crystal	space group	case	functional	remark	calculated E_gap [eV]	experimental value
Pd2Ni4Zn5Cd	I4/mmm	-	DFT-HSE06	-	0.00	-
Cu2ZnSnS4	I-4	-	DFT-HSE06	-	1.31	-
ScHf3Ti2	Amm2	-	OFR2	-	0.00	-
Hf3Ru2Pd	P4/mmm	-	DFT-HSE06	-	0.00	-
LiBa2AgAs2	P-6m2	-	DFT-PBEsol	-	0.47	-
Zr3Pt2LiZn3	P-62m	-	DFT-HSE06	-	0.00	-
Na2LiRhCl6	R3	+1.6% uniaxial strain along [0001]	vdW-DF	-	1.75	-
Mg2ScPd3	P4/mmm	+1.5% uniaxial strain along [110]	rev-vdW-DF2	-	0.00	-
TaIrGe	F-43m	on the lattice of TaIrSi	DFT-HSE06	-	1.60	unstrained TaIrGe (cubic half-Heusler (LiAlSi-type), F-43m): band gap 1.64 eV (ceramic, 300 K, UV-vis diffuse reflectance)
CeScSi	I4/mmm	-3% biaxial strain in the (001) plane	DFT-HSE06	-	0.00	-
Zn3CdO2S2	C2	-	DSH	-	2.69	-
Ba2IrO3	Immm	-	vdW-DF-cx	-	0.00	-
NiWO4	P2/c	+3% biaxial strain in the (100) plane, other dimensions held	r2SCAN+rVV10	not the ground state	1.94	unstrained NiWO4 (monoclinic wolframite, P2/c): band gap 3.0 eV (powder, 300 K, optical absorption)
BeAg2GeSe4	I-4	-	DFT-HSE06	-	1.73	-
YRhTe	F-43m	-	HSEsol+SOC	-	0.73	-
AuAlS2	I4/mcm	-	DFT-HSE06	-	0.00	-
chalcopyrite silver gallium sulfide	-	+0.75% uniaxial strain along [001]	DD-r2SCANH	-	2.61	unstrained AgGaS2 (I-42d): band gap 2.73 eV (direct)
Sr2ZnO2I2	C2/m	-	DFT-r2SCAN	-	3.91	-
MgSbSe2I	C2/m	-1.6% uniaxial strain along [100]	PBEsol+D3(BJ)	-	1.18	-
Ba3Ca3Bi2SbH3	R32	-	HSE03	-	1.08	-
LaYO3 (lanthanum yttrium oxide)	P21/m	-	DFT-HSE06	-	4.21	-
HfHgSe2	R-3m	on the lattice of HfHgS2	DFT-HSE06	-	0.21	-
Heusler ScCo2Sn	-	at 15 GPa	HISS	-	0.00	-
Y6Ge2Te3Se	C2	-	DFT-PBEsol	-	0.00	-